Experimentally, BaSi2 (P-3m1) has a volume of 25.20 Å³/atom (diffraction). With PET-OMat-S (machine-learned potential), we obtain for EuGe2-type BaSi2 a cell volume per atom of 25.7 Å3/atom.
Calculations on Cu2AlBSe4 (I-4) with HSE06 yield a cell volume per atom of 19.4 Å3/atom.
Calculations on L12 Pt3Al (-0.8% biaxial strain in the (110) plane) with r²SCAN yield a cell volume per atom of 14.6 Å3/atom.
With PBEsol, we obtain for MgSi (Cmcm) a cell volume per atom of 18.5 Å3/atom.